* rock salt MgO, at the r²SCAN equilibrium geometry: HISS calculated energy band gap 7.80 eV; vs measured: band gap 7.7 eV (approximate)
* monoclinic O2W (P2_1/c): r²SCAN+rVV10 formation energy from the elements -2.14 eV/atom; vs measured: formation enthalpy -134 kcal/mol, or -1.94 eV/atom
* rock salt BaSe: r²SCAN bulk elastic modulus 39 GPa; vs measured: bulk modulus 41.5 GPa
* Si-I: optB88-vdW lattice parameter a 5.470 angstrom; vs measured: a = 5.431 Å (diamond, 298 K)
* cubic As2Si: BLYP volume 20.6 Å3/atom; vs measured: volume 18.21 Å³/atom (diffraction)
* Sr4V2O4(Se2O5)(SeO3)4 (Fdd2): PBE0 calculated Eg^dir 5.01 eV; vs measured: band gap 2.66 eV (powder, UV-vis diffuse reflectance)
* Se5SnSr2 (P2_12_12): r²SCAN0 calculated Eg^dir 2.86 eV
* L12 CoPt3: LAK bulk elastic modulus 193 GPa
* K2Hg(CN)4 (Fd-3m): rVV10 formation energy from the elements 0.01 eV/atom; vs measured: formation enthalpy -32.2 kJ/mol, or -0.0303 eV/atom
* Heusler Co2MnSi (Fm-3m): BEEF-vdW formation energy from the elements -0.45 eV/atom; vs measured: formation enthalpy -169.6 kJ/mol (powder, 298 K, high-temperature direct synthesis calorimetry)
* calcite-type BO3V: B3LYP lattice parameter a 4.642 angstrom, lattice constant c 14.728 angstrom; vs measured: a = 4.573, c = 14.32 Å (diffraction)
* Ru2VSi (Fm-3m): rVV10 volume 13.3 Å3/atom
* gamma-N4Si3 (Fd-3m): HSE06+D3 formation energy from the elements -1.23 eV/atom; vs measured: formation enthalpy -776 kJ/mol, or -1.149 eV/atom (powder, oxide melt drop solution calorimetry)
* ε-FeSi: HSEsol calculated energy band gap 0.29 eV; vs measured: band gap 0.04 eV (approximate value, correlation-induced gap)
* C15 Cr2Nb: LAK bulk elastic modulus 112 GPa; vs measured: bulk modulus 229.4 GPa (experiment quoted from Chu et al. 1995)
* chalcopyrite-type GeP2Zn, at the r²SCAN equilibrium geometry: DD-r²SCANH with spin-orbit coupling calculated energy band gap 1.88 eV; vs measured: band gap 2.2 eV (chalcopyrite, 0 K, direct)
* HgIn2S4 (Fd-3m), at the r²SCAN equilibrium geometry: PBE0 calculated Eg^dir 2.32 eV; vs measured: smallest direct gap 1.75 eV (optical reflection)
* Au3Ho (Pmmn): PBE+D3 lattice parameter a 4.967 angstrom, unit cell dimension b 6.044 angstrom, lattice constant c 5.101 angstrom; vs measured: a = 4.966, b = 6.06, c = 5.086 Å (diffraction, on the paper's own axes)
* wurtz-stannite AgCd2GaS4: HSE06 lattice parameter a 8.200 angstrom, unit cell dimension b 6.954 angstrom; vs measured: a = 8.139, b = 6.939, c = 6.601 Å (293 K, diffraction, on the paper's own axes)
* MnPd (Pm-3m): RPBE volume 15.2 Å3/atom; vs measured: volume 15.63 Å³/atom (diffraction)
* AuI (P4_2/ncm): r²SCAN+D4 lattice parameter a 4.313 angstrom, lattice constant c 14.127 angstrom; vs measured: a = 4.35 Å (AuI type, tetragonal)
* Na2S6Sn2Zn (Fdd2): rev-vdW-DF2 lattice parameter a 13.057 angstrom, unit cell dimension b 23.579 angstrom, lattice constant c 7.265 angstrom; vs measured: a = 12.951, b = 23.58, c = 7.285 Å (293 K, diffraction, on the paper's own axes)
* MnSn2 (I4/mcm): rVV10 (remark: in its own antiferromagnetic order) net magnetization 0.00 μ_B/atom
* AlO3Sm perovskite: LDA elastic stiffness c33 411 GPa, elastic stiffness c44 148 GPa, elastic stiffness c66 145 GPa
* o-C3Fe7 (Pnma): vdW-DF-cx formation energy from the elements -0.04 eV/atom
* CeMoO4Cl (Pc): BLYP formation energy from the elements -2.63 eV/atom
* Te-I: B3LYP (remark: it relaxed far from the starting structure) calculated energy band gap 2.12 eV; vs measured: band gap 0.34 eV (direct)
* Te2W (Pmn2_1): BEEF-vdW W spin moment 0.00 Bohr magnetons
* TeZn (F-43m): HSE06+D3 volume 27.6 Å3/atom; vs measured: volume 28.22 Å³/atom (diffraction)
* Gd(NO3)(OH)2 (P21): vdW-DF2 Gd spin moment 6.85 Bohr magnetons
* cubic BaO3Ti: MS2 elastic stiffness c33 316 GPa, elastic stiffness c44 130 GPa, elastic stiffness c66 130 GPa; vs measured: C44 108 GPa (cubic, single crystal, paraelectric phase)
* tetragonal STl (I4/mcm): SCAN lattice parameter a 7.843 angstrom, lattice constant c 6.877 angstrom; vs measured: a = 7.79, c = 6.8 Å (TlSe type (B37), tetragonal, X-ray diffraction)